DFT results

kesterite-type ZnCu2GeSe4 was studied in r²SCAN, where its a-axis lattice constant equals 5.599 Å and its unit-cell parameter c equals 11.109 Å. Measurements on ZnCu2GeSe4 (I-4) find a = 5.607, c = 11.04 Å (powder XRD).

In5RhCe (space group P4/mmm) was studied in GGA-PBEsol, where its orientation-averaged shear modulus G equals 46.5 GPa, its isotropic Young's modulus equals 117 GPa, its isotropic Poisson ratio ν equals 0.261, its c11 equals 149 GPa, its c12 equals 39.8 GPa and its c13 equals 55.5 GPa. As measured, it has a C11 of 146.7 GPa (tetragonal HoCoGa5 type, single crystal, 300 K, resonant ultrasound spectroscopy), a C12 of 45.8 GPa (tetragonal HoCoGa5 type, single crystal, 300 K, resonant ultrasound spectroscopy) and a C13 of 54 GPa (tetragonal HoCoGa5 type, single crystal, 300 K, resonant ultrasound spectroscopy).

cubic perovskite NiKF3 was studied in LAK, where its c33 equals 171 GPa, its c44 equals 38.8 GPa and its c66 equals 38.8 GPa.

Within revTPSS, Ni2VGa (space group Fm-3m) is found to have an a-axis lattice constant of 5.723 Å. In experiments on Ni2VGa (Fm-3m), a = 5.806 Å (diffraction).

orthorhombic PbCsBr3 was studied in HSE, where its volume equals 41.1 Å3/atom. In the lab, it shows a volume of 39.83 Å³/atom (diffraction).

Within HISS, Ta2K3AsS11 (space group Cc) (on the r2SCAN structure) is found to have a calculated energy gap of 3.19 eV. Experimentally, it has an optical gap of 2.21 eV (powder, electronic absorption spectroscopy).

chalcopyrite GaLiTe2 was studied in HSE, where its formation energy from the elements equals -0.75 eV per atom.

CeB6 (space group Pm-3m) was studied in rVV10, where its P-wave velocity equals 8.28 km/s, its shear sound velocity equals 4.93 km/s and its T_Debye equals 727 K. In the lab, it shows a Debye temperature of 520 K (diffraction, x-ray).

Within r²SCAN, CsCl-type AlIr is found to have a formation energy from the elements of -1.04 eV per atom. In experiments on it, the formation enthalpy is -185 kJ/mol (give or take 0.018, by direct synthesis calorimetry).

Within revPBE+D3, GaSb is found to have a c33 of 81.0 GPa, a c44 of 40.6 GPa and a c66 of 40.6 GPa. In the lab, it shows a C44 of 43.2 GPa (ZnS type, single crystal, adiabatic).

Within revPBE+D3, Al2Mo3O12 (space group P21/c) (remark: D3 may have made this false) is found to have a calculated lowest direct bandgap of 3.81 eV.

Within r²SCAN, BN (space group F-43m) is found to have a c33 of 824 GPa, a c44 of 467 GPa and a c66 of 467 GPa. Experimentally, BN (F-43m) has a C44 of 480 GPa.

Ir2S3 (space group Pbcn) was studied in r²SCAN, where its volume equals 15.8 Å3/atom.

Within r²SCAN+D4, otavite (CdCO3) (space group R-3c) is found to have an a-axis lattice constant of 4.936 Å and a unit-cell parameter c of 16.190 Å. In experiments on it, a = 4.92, c = 16.296 Å (X-ray powder diffraction).

Mn3Ta2O8 (space group I41/a) was studied in vdW-DF3-opt2, where its spin moment of manganese equals 4.05 Bohr magnetons.

Within r²SCAN, SbSeI (space group Pnma) (remark: the highest polar mode's) is found to have an ω_TO(Γ) of 222 1/cm.

rock-salt HfN (space group Fm-3m) was studied in GGA-PBEsol, where its P-wave velocity equals 6.01 km/s, its shear sound velocity equals 3.43 km/s and its T_Debye equals 498 K. In experiments on it, the Debye temperature is 421 K (B1, calorimetric, computed per mole of metal atoms only, low-temperature specific heat).

alpha-Sn was studied in vdW-DF3-opt2, where its bulk modulus B equals 38 GPa. Measurements on Sn (Fd-3m) find a bulk modulus of 42.5 GPa (semiconducting form).

Within PBE0, CdDyCsSe3 (space group Cmcm) is found to have a formation energy from the elements of -1.57 eV per atom.

Within GGA-PBEsol, Cs3Sb2Br9 (space group P-3m1) is found to have an a-axis lattice constant of 7.850 Å and a unit-cell parameter c of 9.663 Å. When it is measured, a = 7.896, c = 9.699 Å (trigonal layered halide perovskite, synchrotron powder XRD).

Within HSEsol, NdGaO3 (space group Pnma) is found to have a formation energy from the elements of -2.87 eV per atom.

alpha-CeC2 was studied in BEEF-vdW, where its spin moment of cerium equals 0.74 Bohr magnetons. In experiments on CeC2 (I4/mmm), the ordered moment is 1.74 μB (for Ce, 5 K, neutron powder diffraction).

Within r²SCAN+D3, hexagonal TiB2 is found to have a c33 of 478 GPa, a c44 of 278 GPa and a c66 of 314 GPa. Measurements on TiB2 (P6/mmm) find a C33 of 440 GPa (hexagonal, single crystal, 298 K), a C44 of 250 GPa (single crystal) and a C66 of 302.7 GPa (resonant ultrasound spectroscopy).

Within optB86b-vdW, EuPO4 (space group P21/c) is found to have a net spin moment of 1.00 Bohr magnetons per atom.

AlB2-type VB2 (space group P6/mmm) was studied in optB88-vdW, where its a-axis lattice constant equals 2.992 Å and its unit-cell parameter c equals 3.046 Å. As measured, it has a = 3, c = 3.1 Å (hexagonal).

Within r²SCAN+D4, K2Mn(SO4)2·2H2O (space group P-1) (remark: in its own antiferromagnetic order) is found to have a net spin moment of 0.00 Bohr magnetons per atom.

Within BLYP, β-MnS (space group F-43m) (remark: without LO-TO splitting) is found to have a highest optical phonon frequency at Γ of 262 1/cm. Measurements on MnS (rock salt, Fm-3m) find a highest zone-centre phonon of 185 cm⁻¹ (infrared reflectance).

baryte (BaSO4) (on the r2SCAN+D4 structure) was studied in r²SCAN (remark: of the electrons alone, at long wavelengths), where its refractive index n equals 1.66 and its double refraction equals 0.0150. As measured, BaSO4 (Pnma) has a refractive index of 1.636 (barite, at 589 nm, single value) and a size of the birefringence of 0.012 (baryte, single crystal, at 589 nm).

Within r²SCAN, wolframite-type MoMgO4 is found to have a cohesive energy of 5.60 eV per atom.

demicheleite-(I) (BiSI) (space group Pnma) was studied in GGA-PBEsol, where its a-axis lattice constant equals 8.455 Å, its unit-cell edge length b equals 4.126 Å and its unit-cell parameter c equals 10.318 Å. Measurements on it find a = 8.516, b = 4.176, c = 10.264 Å (powder, 300 K, synchrotron XRD, on the paper's own axes).

cubic CaF2 was studied in MS2, where its volume equals 13.5 Å3/atom. In experiments on CaF2 (Fm-3m), the volume is 13.59 Å³/atom (diffraction).

Within vdW-DF3-opt2, KAl3S2O14H6 (space group R-3m) is found to have an orientation-averaged shear modulus G of 54.4 GPa, an isotropic Young's modulus of 129 GPa, an isotropic Poisson ratio ν of 0.183, a c11 of 190 GPa, a c12 of 49.6 GPa and a c13 of 29.1 GPa.